crystal; space group; case; functional; mean atomic volume [A^3/atom]; expt.
Ti5W; P-1; -; r2SCAN; 16.9; -
MoSi2-type Ti2Pd; I4/mmm, #139; -2.25% [100] uniaxial strain; EAM (force field); 17.1; unstrained Ti2Pd (I4/mmm): volume = 16.00 Å³/atom (diffraction)
Rb2TlI3; Immm; -; PET-OMat-S (machine-learned potential); 50.0; -
CuBC4N4 (copper(I) tetracyanoborate); P-43m, #215; (001) plane strained biaxially by -1.6%; r2SCAN+D4; 15.4; -
Ta2CrMn2V; C2/m, #12; -; PBEsol; 13.4; -
rock-salt lanthanum monophosphide; Fm-3m, #225; -; PET-OMAD-S (machine-learned potential); 26.9; volume = 27.18 Å³/atom (diffraction)
Si6CSn2Ge3; C2; -; HISS; 20.3; -
ZnN2F2; C2/m, #12; under 1 GPa; PBEsol+D3; 12.7; -
Ta2Si (ditantalum silicide); P63/mmc, #194; -; LDA; 15.6; -
CaCuAl; P4/nmm, #129; -; AM05; 20.1; -
AgInS2; R-3m; -; r2SCAN; 19.9; volume = 19.76 Å³/atom (diffraction)
ilmenite-type zinc tin trioxide; -; -; WC; 11.6; -
Hg4SSeTe2; P3m1, #156; -; OFR2; 31.0; -
BeZn3STe3; R3m, #160; -; LDA; 23.4; -
Ti3CN2; I4/mmm, #139; -; MS0; 9.7; -
Mg2NF; I41/amd, #141; under 10 GPa; OFR2; 10.0; Mg2NF (I41/amd) at ambient pressure: volume = 11.00 Å³/atom (diffraction)
Ca2La2CuAgP4; Cm, #8; -; r2SCAN+rVV10; 24.2; -
CsIO3; Pmn21; -; PBE0-1/3+SOC; 20.9; CsIO3 (R3m): volume = 20.37 Å³/atom (296 K, diffraction)
D022 TaPt3; -; -; rSCAN; 15.6; TaPt3 (Pmmn): volume = 15.39 Å³/atom (diffraction)
InSnSb2; R-3m, #166; -; HISS; 27.9; -
Al3NP2; P3m1, #156; under 10 GPa; PET-MAD-S 1.6+D3(BJ) (machine-learned potential); 15.3; -
Mg3AuZn2; P4/mmm, #123; -; r2SCAN; 17.4; -
Al2BAs3; Imm2; +1% biaxial strain in the (100) plane; HSE06; 19.8; -
CsLiPbF6; P312, #149; -; r2SCAN+rVV10; 18.6; -